DFT (PBE) predicts that Ni3Al4 (C2/m) (-0.5% [001] uniaxial strain) has a density of states within about 0.2 eV of the Fermi level of 0.507 states/eV per atom, an energy relative to the unstrained cell of 0.047 meV/atom and a uniaxial stress, positive in tension of -0.214 GPa.
r2SCAN+rVV10 gives In4PAs3 (Amm2) a volume of 27 Å³ per atom.
DFT-LDA gives 3C-silicon carbide a mean electronic relative permittivity of 6.970, a long-wavelength refractive index (mean over directions) of 2.640 and a birefringence (extraordinary less ordinary index) of 0.000. Measurements on it find an electronic permittivity of 6.52 (3C) and a refractive index of 2.7 (3C, 300 K). Measurements on SiC (moissanite, P63mc) find a size of the birefringence of 0.043 (synthetic).
DFT (PBE) gives spinel ZnCr2Se4 (-1.6% [111] uniaxial strain) (remark: doubtful: the gap is so narrow that the bands may be crossed or inverted) a calculated band gap of 0.0 eV. Experiment gives ZnCr2Se4 (Fd-3m) an optical gap of 1.28 eV (at room temperature, by optical measurement, on a single crystal).
PET-OMat-S+D3(BJ) (machine-learned potential) gives InGaSe2 (P6_3mc) (biaxial ε_∥ = -1.5%, (0001) plane) a volume of 26 Å³ per atom.
SevenNet-l3i5 (machine-learned potential) predicts that CoPt2Si6 (P-3m1) has a shear modulus (Hill average) of 20.14 GPa, a Young's modulus (Hill average) of 57.77 GPa, an elastic constant C11 of 176.6 GPa, an elastic constant C12 of 122.3 GPa, an elastic constant C13 of 130.2 GPa and an elastic constant C33 of 197.6 GPa.
DFT (PBEsol) predicts that In2Al4NP5 (Cm) (+0.75% [100] uniaxial strain) has an energy relative to the unstrained cell of 0.421 meV/atom and a uniaxial stress, positive in tension of 0.908 GPa.
HSE06 hybrid DFT gives TiSn2S6 (P-3m1) a calculated band gap of 1.2 eV.
GFN1-xTB (tight binding) gives 3R-molybdenum diselenide (remark: doubtful: it relaxed to a cell whose proportions differ from the given one's by over 8%) a mean electron mass of 0.93 electron masses. When MoSe2 (P63/mmc) is measured, the electron mass is 0.8 m_e (monolayer).
DFT (PBEsol) gives AgRhPtBi (F-43m) (on the lattice of LiRhPtBi) a calculated band gap of 0.0 eV.
DFT (PBE) predicts that K2LiOs2O6 (R-3) (-2.4% [0001] uniaxial strain) has a mean transverse strain of 0.339 %.
rev-vdW-DF2 gives SnGeTe2 (Pmn2_1) (remark: doubtful) a density of states within about 0.2 eV of the Fermi level of 0.037 states/eV per atom.
PBE0@PBE predicts that MgTaNbO6 (P-42_1m) (biaxial ε_∥ = -2.4%, (001) plane) has a calculated band gap of 5.2 eV.
DFT (PBE) predicts that indium niobate (Cmmm) (biaxial ε_∥ = +2%, (001) plane) has a hole mass (harmonic mean over directions) of 2.029 m_e.
r2SCAN meta-GGA gives ScYN2 (R-3m) a calculated smallest direct gap of 1.075 eV.
DFT (PBEsol) gives PdNiSi2 (P4mm) a volume of 13 Å³ per atom.
DFT (PBE) predicts that In2AsSb (P-4m2) has a volume of 26 Å³ per atom.
DFT (PBEsol) predicts that LiBiTeO6 (Imma) (biaxial ε_∥ = +1.5%, (001) plane) (remark: doubtful: the gap is so narrow that the bands may be inverted) has a hole mass (harmonic mean over directions) of 2.454 m_e.
r2SCAN meta-GGA predicts that Ta6C5 (C2/m) has a density of 14.39 g/cm³, a mean distance to the nearest neighbour of 2.156 Å, a lattice constant a of 5.453 Å, a lattice constant b of 9.455 Å, a lattice constant c of 5.447 Å and a β of the conventional cell of 109.7 °.
DFT (PBEsol) predicts that Cs2ClBr (P4/mmm) (biaxial ε_∥ = +1.5%, (001) plane) (remark: without LO-TO splitting) has a top optical phonon of 87 cm⁻¹.
SevenNet-0 (machine-learned potential) gives gahnite (zinc aluminate) a bulk modulus of 186 GPa. Measurements on it find a bulk modulus of 208.5 GPa (gahnite, adiabatic, Brillouin scattering).
r2SCAN meta-GGA predicts that Ni2CrGa3O8 (P1) has a largest spin moment on one atom of 2.880 μB.
DFT-LDA predicts that LaScInBiO6 (Pm) (remark: doubtful) has a mean electron mass of 1.41 electron masses.
DFT (PBEsol) predicts that NaMoO3 (R-3c) (starting from the R-3c structure) has a lattice constant a of 5.445 Å, a lattice constant c of 13.36 Å, a density of 4.849 g/cm³, a mean distance to the nearest neighbour of 2.059 Å and a shortest distance from Mo to another atom of 1.932 Å.
MACE-MPA-0 (machine-learned potential) gives Cu2TeSe (P-6m2) (remark: doubtful: it relaxed to a cell whose proportions differ from the given one's by over 8%) an elastic constant C44 of 0.58 GPa.
DFT (PBE) gives VNbN2 (P63/mmc) an energy of formation of -1.0 eV per atom.
DFT-LDA predicts that Ag3CuNi2Sn2 (Pm) (-1% [001] uniaxial strain) has a calculated band gap of 0.0 eV.
DFT (PBEsol) gives La3Al (Pm-3m) (in the La3Zn lattice) a mean distance to the nearest neighbour of 3.429 Å and a mean distance from the Al site to its 12 nearest neighbours of 3.429 Å.
DFT (PBE) gives Ba4CaO5 (I4/mmm) (biaxial ε_∥ = -0.8%, (100) plane) a lattice constant c of 27.29 Å, a density of 5.392 g/cm³, a mean distance to the nearest neighbour of 2.563 Å, a shortest distance from Ba to its first shell of neighbours of 2.548 Å, a longest distance from Ba to its first shell of neighbours of 3.042 Å and a strain normal to the (100) plane of 0.556 %.
DFT-LDA gives TiNbAlC (P-3m1) a density of states within about 0.2 eV of the Fermi level of 0.307 states/eV per atom.
B3LYP gives titanium orthosilicate (Cmmm) a calculated smallest direct gap of 2.990 eV.
DFT (PBEsol) predicts that NbTi3C4 (Pmmm) has a lattice constant a of 3.071 Å, a lattice constant b of 4.336 Å, a lattice constant c of 6.132 Å, a density of 5.786 g/cm³, a mean distance to the nearest neighbour of 2.157 Å and a shortest distance from Ti to its first shell of neighbours of 2.152 Å.